DFT results

- Al5CoNi (Cm): MACE-MPA-0 (machine-learned potential) volume 13.8 Å³/atom
- NbSi2W (Pmc21): r2SCAN meta-GGA volume 14.7 Å³/atom
- Nb4CN3 (P3m1), P3m1 order with 12% unlike pairs: r2SCAN+D3(BJ)-ATM volume 11.0 Å³/atom
- ordered GeS0.5Te0.5 (Pm): DFT-LDA volume 23.5 Å³/atom
- L12 InPt3: BLYP volume 17.7 Å³/atom; vs expt.: volume 15.86 Å³/atom (diffraction)
- HfO6SnSr2 (C2/m): AM05 volume 13.4 Å³/atom
- SnSiGe2O8 (P-1), +1% biaxial strain in the (001) plane: r2SCAN meta-GGA volume 9.7 Å³/atom
- CHf2N4Zr3 (I4mm), ε_[110] = +1%, uniaxial: DFT (PBE) volume 12.2 Å³/atom